DD-RSH-CAM with spin-orbit coupling run on monoclinic NaAsS2 (space group Cc) finished: theoretical band gap Eg = 2.76 eV [experiment: NaAsS2 (P21/c): band gap = 2.23 eV]
DFT-HSE06 run on rhombohedral Li2Sn2Te3 (space group R-3m) finished: theoretical band gap Eg = 0.70 eV